Computed values

Formula & Space group & System & Theory & Result & experiment \\
\hline
HfZr2N3 & P-3m1, trigonal & - & PBEsol & bulk resistivity at room temperature 12.3 μΩ-cm & - \\
B2 ruthenium monoaluminide & - & +0.8% biaxial strain parallel to (001) & optB88-vdW & volume 13.6 Å^3/atom & unstrained RuAl (Pm-3m): volume = 13.39 Å³/atom (diffraction) \\